{"compound": "SrPdIn", "space_group": "Pnma", "method": "DFT-r2SCAN", "volume [Å³ per atom]": 24.9}
{"compound": "CaCe(PO4)2", "space_group": "I-4m2", "method": "r²SCAN+rVV10", "volume [Å³ per atom]": 12.2}
{"compound": "Nb3Te2", "space_group": "I4/mmm", "method": "vdW-DF-cx", "volume [Å³ per atom]": 21.9}
{"compound": "Ba3Pt4As4", "space_group": "Immm", "method": "DFT-r2SCAN", "volume [Å³ per atom]": 22.8}
{"compound": "Mg(SH)I", "space_group": "P6_3mc", "method": "r²SCAN+rVV10", "volume [Å³ per atom]": 22.7}
{"compound": "In2Ga", "space_group": "I4/mcm", "method": "r²SCAN+rVV10", "volume [Å³ per atom]": 23.3}
{"compound": "BaCaMgP2", "space_group": "Cmc21", "method": "r²SCAN+rVV10", "volume [Å³ per atom]": 25.5}
{"compound": "RbHfSe2", "space_group": "R-3m", "system": "spin-restricted", "method": "r²SCAN+rVV10", "volume [Å³ per atom]": 25.8}
{"compound": "Rb5Bi2Sb2", "space_group": "C2/m", "method": "r²SCAN+rVV10", "volume [Å³ per atom]": 44.5}
{"compound": "HgBeSe2", "space_group": "I-42d", "method": "r²SCANh", "volume [Å³ per atom]": 22.2}
{"compound": "Ba3Ga4O9", "space_group": "P-1", "method": "DFT-HSE06", "volume [Å³ per atom]": 16.8}
{"compound": "NaLiZnS2", "space_group": "P3m1", "method": "r²SCAN+rVV10", "volume [Å³ per atom]": 17.9}
{"compound": "PbNb8O14", "space_group": "Pbam", "method": "DFT-r2SCAN", "volume [Å³ per atom]": 12.3}
{"compound": "La2MoO6", "space_group": "I4_1/acd", "method": "DFT-r2SCAN", "volume [Å³ per atom]": 15.0, "lab value": "La2MoO6 (I-42m): volume 14.85 Å³/atom (diffraction)"}
{"compound": "Nb2MoRu", "space_group": "Fm-3m", "method": "DFT-r2SCAN", "volume [Å³ per atom]": 16.2}
{"compound": "MgAgIn2", "space_group": "I4/mmm", "method": "DFT-r2SCAN", "volume [Å³ per atom]": 21.6}